Computed values

Calculations on C1 N1 Nb1 Ta1 (R3m, rhombohedral) (+2% biaxial strain in the (0001) plane) with MACE-MPA-0 (machine-learned potential) yield a volume of 11.4 Å³/atom.
With DFT (PBE), we obtain for Ni1 Pb4 Rb3 (Pmmn, orthorhombic) a largest spin moment on one atom of 0.000 μB.
With MACE-MPA-0 (machine-learned potential), we obtain for rock-salt MgSe (Fm-3m, cubic) (+2.4% biaxial strain in the (111) plane) a volume of 21.5 Å³/atom.
With DFT (PBEsol), we obtain for B2 Ga4 N3 P3 (P3m1, trigonal) (at 1.5 GPa) a density of states within about 0.4 eV of the Fermi level of 0.153 states/eV per atom.
Calculations on Al1 B4 Ga3 N4 P4 (P-6m2, hexagonal) with optB88-vdW (remark: doubtful: the gap is so narrow that the bands may be inverted) yield a hole mass (harmonic mean over directions) of 0.241 m_e.
Calculations on FeGa3 (P42/mnm) (+1% biaxial strain in the (001) plane) with r2SCAN meta-GGA yield a calculated smallest direct gap of 0.914 eV.
Calculations on NiCl2 (P42nm) with revTPSS yield a magnetic moment of 0.00 μB/atom.
Calculations on zinc-blende AlAs (F-43m, cubic) with r2SCAN meta-GGA yield a volume of 22.9 Å³/atom. In the lab, AlAs (F-43m) shows a volume of 22.67 Å³/atom (diffraction).
With TPSS, we obtain for Cu2PdSn (P21/m) (-0.5% biaxial strain in the (001) plane) a density of states within about 0.2 eV of the Fermi level of 0.357 states/eV per atom.
With vdW-DF, we obtain for willemite-II Si3N4 (I-43d, cubic) a calculated band gap of 4.12 eV. When Si3N4 (amorphous) is measured, the band gap is 5.0 eV (stoichiometric).
Calculations on h-BN (P63/mmc) (-3% biaxial strain in the (0001) plane, other dimensions held) with HSE06@PBE yield a calculated band gap of 5.13 eV. Experiment gives unstrained BN (h-BN, P63/mmc) a band gap of 5.9 eV (approximate).
Calculations on MnP-type PtSi (+1% biaxial strain in the (100) plane) with DFT (PBE) yield a density of states within about 0.2 eV of the Fermi level of 0.226 states/eV per atom.